DFT results

Crystal & Space group & Functional & Result & expt. \\
\hline
WTaSe3Te & P3m1, trigonal & WC & near-Fermi-level density of states (DOS, window half-width ≈ 0.2 eV) 0.473 states/eV per atom & - \\
1T-niobium ditelluride & P-3m1, trigonal & DFT (LDA) & atomic volume 25.4 Å³ per atom & NbTe2 (C2/m): volume 26.20 Å³/atom (diffraction) \\